Computed values

r2SCAN+D3(BJ) run on GaAlNAs (space group P3m1, no. 156), point defect V(As)⁰ (next to 3 Al and 1 Ga), 32-atom host supercell, chemical potentials taken from the elemental phases (remark: doubtful: it includes the strain energy of another functional's geometry) finished: ΔEf = 2.06 eV
DFT (LDA) run on alpha-GeSe (space group Pnma, no. 62), atomically thin sheet, 3-layer-thick film finished: electron affinity χ = 3.91 eV; vs experimental value: GeSe (Pnma): electron affinity 4.27 eV (ionisation energy less the band gap)
DFT-r2SCAN run on WMoSe₂STe, atomically thin sheet (remark: doubtful: it includes the strain energy of another functional's geometry) finished: E_mix (reference: WMoS₃Te and WMoSe₃Te sheets of the same type) = 7.910 meV per atom
PET-MAD-S 1.6 (machine-learned potential) run on Sr₈GaHg₇ (space group Fd3̄m, no. 227), distant dopant pair finished: pair interaction energy E_int (negative values indicate attraction) = 0.005 eV
DFT (LDA) run on tetragonal InTe, point defect Pb(In) (4-fold site), sublattice concentration 1/16 (remark: doubtful: it includes the strain energy of another functional's geometry) finished: substitution energy E_sub = 0.67 eV
PW91 run on PtNiGe₂ (space group Pmn2₁, no. 31), (1 0 0) slab, 7.3 Å thick film finished: work function = 4.66 eV
DFT-PBEsol run on SrCd₃F₈ (space group Pm3̄m, no. 221) finished: average high-frequency dielectric constant = 2.706, mean long-wavelength refractive index = 1.645, Δn (ne − no) = 0.000
DFT-PBE run on In₂NP (space group P3m1, no. 156), (112̄0) slab, 9.7 Å thick film finished: electron affinity χ = 4.74 eV
WC run on HfSSe, point defect V(S)⁰ in a sheet, 36-atom host supercell, chemical potentials taken from the elemental phases (remark: doubtful: it includes the strain energy of another functional's geometry) finished: ΔEf = 3.81 eV
DFT (LDA) run on Mo2Te3S (space group Cm), sheet, 1 layer (remark: doubtful) finished: valence band maximum below the vacuum level = 5.47 eV
DFT (LDA) run on AuCu3-type ScIn₃ (space group Pm3̄m, no. 221), (1 1 1) slab, 7.7 Å thick film (remark: doubtful) finished: average DOS within approximately ±0.2 eV of the Fermi level = 0.687 states/eV per atom
DFT-PBE run on D019 NbCo₃, (101̄0) slab, 9.0 Å thick film finished: surface energy σ = 2.78 J m⁻²
DFT (LDA) run on TiSiO₄ (space group I4₁md, no. 109) finished: orientationally averaged effective hole mass (harmonic average) = 1.557 m_0
HSE06@PBE run on SrMgSe₂ (space group P4/mmm, no. 123), (1 1 0) slab, 14.8 Å thick film finished: electron affinity χ = 3.18 eV
DFT-r2SCAN run on TiMoSi (space group Ima2, no. 46), point defect Ta(Mo), with 25% tantalum finished: unit-cell edge length a = 4.957 Å, b-axis lattice constant = 6.056 Å, cell length c = 5.996 Å, doped-site bond distance d_avg, averaged over the 15 nearest neighbours = 2.958 Å, volume change per atom = 1.445 %
SCAN run on Al5P2As3 (space group R3m) finished: calculated widest gap in the density of states around EF = 1.680 eV, calculated electronic gap between occupied and empty levels = 1.680 eV
DFT-PBEsol run on AgSbS₂ (space group C2/c, no. 15) finished: mean atomic volume = 20.7 Å³ per atom; vs experimental value: AgSbS2 (Cc): volume 23.17 Å³/atom (diffraction)
GFN1-xTB (tight binding) run on Ge₃Si₅ (space group Pmm2, no. 25), point defect Si(Ge)⁰ (site 2 of 3), 32-atom host supercell finished: calculated widest gap in the density of states around EF = 0.379 eV, calculated electronic gap between occupied and empty levels = 0.379 eV
DFT-PBE run on LuAuSn, film, in (110) orientation,, ≈7 Å thick, Au → Li substitution at the outermost Au sites finished: work function = 3.04 eV
HSE06@PBE run on hexagonal ZnTe (space group P6₃mc, no. 186), (101̄0) slab, 3.7 Å thick film finished: valence band maximum below the vacuum level = 5.84 eV; vs experimental value: ZnTe (phase not stated): ionisation energy 5.76 eV (photothreshold)
SCAN run on TiVSi4 (space group P21/m), Zn substituting for Si (site 3 of 4), 12.5% Zn finished: average DOS within approximately ±0.4 eV of the Fermi level = 0.319 states/eV per atom
DFT-PBEsol run on MgCd₂Se₃ (space group P2₁, no. 4), point defect Cu(Mg), sublattice concentration 1/4 finished: calculated widest gap in the density of states around EF = 0.795 eV, calculated electronic gap between occupied and empty levels = 0.000 eV
DFT-PBE run on PtAgCu₃ (space group R3m, no. 160), (112̄0) slab, 4.1 Å thick film finished: surface energy σ = 1.45 J m⁻²
DFT-PBE run on LaNiBN (space group P4/nmm), (100) surface, 3.8 Å film finished: work function = 2.75 eV